First-principles data

With rMS-RPBEl, we obtain for InSnBi (#216) an average volume per atom of 33.5 Å³/atom.
Calculations on Ga13N2 (#166) with r²SCAN yield an average volume per atom of 19.2 Å³/atom.
Calculations on ScGa3Al2N6 (#3) with GGA-PBEsol (remark: doubtful: it relaxed to a cell whose proportions differ from the given one's by over 8%) yield an average volume per atom of 11.5 Å³/atom.
With GGA-PBEsol, we obtain for Ti5Re3 (#25) an average volume per atom of 15.3 Å³/atom.
Calculations on CsLiAg2Br4 (I222) with BLYP yield an average volume per atom of 34.7 Å³/atom.
With r²SCAN, we obtain for Cs4RbCuSb2 (#166) an average volume per atom of 44.2 Å³/atom.
Calculations on AgCu (#129) with PET-OMAD-S (machine-learned potential) yield an average volume per atom of 14.0 Å³/atom.
Calculations on ZrS2 (#166) with r²SCAN+D3(BJ) yield an average volume per atom of 23.0 Å³/atom.
Calculations on CaHfNi2 (#123) with GGA-PBEsol yield an average volume per atom of 17.5 Å³/atom.
With GGA-PBEsol, we obtain for BaAlSiF (#129) an average volume per atom of 21.1 Å³/atom.
With HSE06, we obtain for Sc2BiS (C2/m) an average volume per atom of 21.7 Å³/atom.
With r²SCAN, we obtain for B2 ScZn (Pm-3m) an average volume per atom of 18.5 Å³/atom. In experiments on it, the volume is 18.80 Å³/atom (diffraction).
Calculations on Ca3MgTi4O12 (#6) with MACE-MPA-0 (machine-learned potential) yield an average volume per atom of 11.3 Å³/atom.
With r²SCAN, we obtain for Zr5Te4 (#87) an average volume per atom of 25.4 Å³/atom. Experimentally, it has a volume of 24.74 Å³/atom (293 K, diffraction).
Calculations on Hf2Fe2IrRhAl2 (#115) with HSE06 yield an average volume per atom of 14.4 Å³/atom.
Calculations on ordered ZnSe0.2Te0.8 (#8) with Stillinger-Weber (force field) yield an average volume per atom of 27.2 Å³/atom.
With vdW-DF2, we obtain for BaHBr2 (#6) an average volume per atom of 32.3 Å³/atom.
With vdW-DF3-opt1, we obtain for CaLaPtSi (Pm) an average volume per atom of 24.3 Å³/atom.
With SevenNet-0+D3(BJ) (machine-learned potential), we obtain for Ba4AgAuO4F2 (#12) an average volume per atom of 23.2 Å³/atom.
With vdW-DF3-opt2, we obtain for Li8O2BrCl3 (#38) an average volume per atom of 13.6 Å³/atom.
With vdW-DF, we obtain for La4Y4Sc (I4/mmm) an average volume per atom of 35.0 Å³/atom.
With r²SCAN, we obtain for CaLa2Ag2Al7 (#160) an average volume per atom of 20.8 Å³/atom.
Calculations on Pd2Bi (#36) with HSE06 yield an average volume per atom of 18.8 Å³/atom.
With r²SCAN, we obtain for YRh2Sn (#194) an average volume per atom of 19.3 Å³/atom.